Calculated properties

- ordered Cs<sub>0.5</sub>K<sub>0.5</sub>Br<sub>0.5</sub>I<sub>0.5</sub> (P4mm), biaxial ε<sub>∥</sub> = +1%, (100) plane: PBEsol lowest optical phonon frequency at Γ (imaginary shown as negative) 24.35 1/cm, average high-frequency dielectric constant 2.704, orientationally averaged refractive index in the long-wavelength limit 1.644
- ordered In<sub>0.75</sub>Ga<sub>0.25</sub>Se (I422), biaxial ε<sub>∥</sub> = -1.2%, (110) plane: PBE calculated E<sub>gap</sub> 0.28 eV
- SrRuO<sub>3</sub> (Imma), biaxial ε<sub>∥</sub> = -0.75%, (001) plane: PBE longest Ru bond length in the first coordination shell 2.006 Å, perpendicular strain ε<sub>⊥</sub> along the (001) normal 0.635 %
- β-Y2Si2O7 (C2/m): PET-MAD-S 1.6+D3(BJ) (machine-learned potential) cell volume per atom 12.9 Å³ per atom [experimental value: volume = 12.91 Å³/atom (100 K, diffraction)]
- GaSbSeTe<sub>2</sub> (Imm2), under uniaxial strain of +1.5% in the [001] direction: PBE+D3 (remark: doubtful) D(E) averaged from about 0.2 eV below to about 0.2 eV above E<sub>F</sub> 0.345 states/eV per atom
- CrMnO<sub>4</sub> (Cmmm), under uniaxial strain of +2.4% in the [001] direction: LDA calculated E<sub>gap</sub> 0.00 eV
- B2 MgLu (Pm-3m): PBEsol D<sub>calc</sub> 6.605 g cm⁻³, mean nearest-neighbour distance 3.193 Å, lattice constant a 3.686 Å, average distance from the Lu site to its 8 nearest neighbors 3.193 Å [experimental value: a = 3.727 Å (CsCl type, 298 K)]
- CoPdF4 (Cmmm), +1.5% biaxial strain in the (001) plane, other dimensions held: PBE D(E) averaged from about 0.2 eV below to about 0.2 eV above E<sub>F</sub> 1.194 states/eV per atom, spin polarization near the Fermi level -55.08 %, maximum local spin moment 2.609 Bohr magnetons, strain energy 2.577 meV atom⁻¹, half-trace of the in-plane stress tensor (compression negative) 2.664 GPa
- ordered GeS<sub>0.5</sub>Te<sub>0.25</sub>Se<sub>0.25</sub> (Pm): rVV10 cell volume per atom 25.0 Å³ per atom
- CuIn<sub>2</sub>AsS<sub>2</sub> (I-4m2): LAK calculated E<sub>gap</sub> 0.24 eV
- Ag<sub>3</sub>Zn (Pm-3m): PBEsol lowest optical phonon frequency at Γ (imaginary shown as negative) 105.9 1/cm
- NiAs-type VS: r2SCAN D(E) averaged from about 0.2 eV below to about 0.2 eV above E<sub>F</sub> 0.754 states/eV per atom, average v<sub>F</sub> 3.578 10⁵ m/s
- zinc-blende ZnS (F-43m): B3LYP calculated E<sub>g</sub>^dir 3.419 eV [experimental value: band gap = 3.68 eV (zinc blende, direct, bulk)]
- CdZn4S5 (I-4m2), +3% biaxial strain in the (110) plane: Stillinger-Weber (force field) cell volume per atom 21.3 Å³ per atom
- Na<sub>4</sub>HgP<sub>2</sub> (R-3m): PBEsol cell volume per atom 25.9 Å³ per atom [experimental value: volume = 26.32 Å³/atom (diffraction)]
- W<sub>2</sub>Re (Fmmm): PBE D(E) averaged from about 0.2 eV below to about 0.2 eV above E<sub>F</sub> 0.753 states/eV per atom, average v<sub>F</sub> 6.768 10⁵ m/s